V4Mn5O12 (space group C2/c) by HSE => net spin moment 1.48 μB per atom
WV3S2Se6 (space group P3m1), on the lattice of WMo3S2Se6 by MGGAC => net spin moment 0.25 μB per atom
Sc₃CoAg₂ (space group P4/mmm, no. 123), +1.5% biaxial strain in the (001) plane by PBEsol+SOC => net spin moment 0.08 μB per atom
inverse Heusler Fe₂CoSi, +3% biaxial strain in the (001) plane, other dimensions held by r²SCAN => net spin moment 1.42 μB per atom [observed: unstrained Fe2CoSi (F-43m): saturation moment per atom = 1.22 μB (polycrystal, 5 K, SQUID magnetometry at 5 T)]
Ru₂Cu₇Al₃ (space group I-4m2, no. 119), +3% biaxial strain in the (001) plane, other dimensions held by GGA-PBEsol => net spin moment 0.04 μB per atom
Cs₂NiRhS₄ (space group P2/c, no. 13) by GGA-PBEsol => net spin moment 0.12 μB per atom
Hf2MoSnTe6S2 (space group P2/m) by r2SCAN+rVV10 => net spin moment 0.21 μB per atom
Bi₂FeAlO₆ (space group P4/mmm, no. 123) by GGA-PBEsol => net spin moment 0.13 μB per atom
IrNi5 (space group P-62m), -0.75% biaxial strain in the (0001) plane by r²SCAN => net spin moment 0.76 μB per atom
URh₂Ge₂ (space group I4/mmm, no. 139) by PBEsol+SOC => net spin moment 0.00 μB per atom
gamma-Ni₂SiO₄, +3% biaxial strain in the (001) plane by HSE => net spin moment 0.57 μB per atom
B19 TiAu martensite, -1.5% uniaxial strain along [010] by TASK => net spin moment 0.76 μB per atom
Ti₂NbCrC₃ (space group Cm, no. 8), on the lattice of Ti2TaNbC3 by TM => net spin moment 0.17 μB per atom
CrMnAl₂ (space group P4/mmm, no. 123) by HSEsol => net spin moment 1.77 μB per atom
CuFe₈Pt (space group Cmmm, no. 65) by GGA-PBEsol => net spin moment 1.94 μB per atom
IrCo2 (space group P-3m1), +2.4% biaxial strain in the (0001) plane by DFT-LDA => net spin moment 0.00 μB per atom